DFT results

* double perovskite Ba2EuSbO6: PBE0 volume 15.3 Å³ per atom [measured: volume 15.29 Å³/atom (diffraction)]
* Sc3CrO6 [R-3]: PBE+U (remark: the highest polar mode's) TO phonon at Γ 606 cm⁻¹